Simulation summary

wolframite-type gallium orthotantalate, +1.2% (001) biaxial strain by PBEsol -> volume 10.8 Å³/atom
MoVNb2 in Fm-3m by PBEsol -> volume 15.8 Å³/atom
Cd6S5Se in Pmm2 by HSE06 -> volume 26.1 Å³/atom
GaPdSc in P-6m2 by PET-OMat-S (machine-learned potential) -> volume 17.7 Å³/atom
SnAuPd in F-43m by GAM -> volume 23.1 Å³/atom
Na2ScSbS4 in P2/m by HSE06 -> volume 21.5 Å³/atom
AgMo3 in Pm-3n by HSE06 -> volume 15.6 Å³/atom
CdZn3Se4 in P-4m2, +1.5% biaxial strain in the (110) plane by r2SCAN -> volume 24.4 Å³/atom
Zr3S2Se4 in P-3m1, +1% (0001) biaxial strain by rVV10+SOC -> volume 25.4 Å³/atom
Ti2NbAlC2 in P3m1 by r2SCAN -> volume 12.9 Å³/atom
SrCaCl4 in P4/mmm by PET-OMat-S (machine-learned potential) -> volume 27.4 Å³/atom
RuVNb in I4mm by r2SCAN -> volume 14.9 Å³/atom
β-molybdenum digermanide by PET-MAD-S 1.6 (machine-learned potential) -> volume 15.0 Å³/atom; vs lab value: MoGe2 (Pnma): volume = 15.65 Å³/atom (diffraction)
PtCu2Al in I-4m2 by AM05 -> volume 12.8 Å³/atom
RuNb3 in Fm-3m, P = 10 GPa by AM05 -> volume 15.7 Å³/atom
IrRbS2 in P-3m1 by r2SCAN+SOC -> volume 21.5 Å³/atom